We ran WC on MnSb₂O₆ (P-31m) and found that its total magnetic moment per atom is 0.56 μ_B/atom. Measurements on it find a saturation moment per atom of 0.5444 μB (powder, in a saturating field, 2.4 K, pulsed-field magnetisation up to 25 T).
When Pd3NiAu2 (P4/mmm) (on the lattice of Pd3NiCu2) is calculated with MS0, the total magnetic moment per atom is 0.25 μ_B/atom.
When PbSrTi₂O₆ (lead strontium titanium oxide) (I-42m) (at p = 4 GPa) is calculated with PBEsol, the lattice parameter along the a axis is 5.477 Å, the unit cell dimension c is 7.794 Å, the mass density is 6.911 g/cc, the mean NN distance is 2.082 Å and the mean distance between the lead site and the 12 closest atoms is 2.746 Å.
When HgSnAs2 (Pmm2) is calculated with PBEsol, the mass density is 6.890 g/cc and the mean NN distance is 2.629 Å.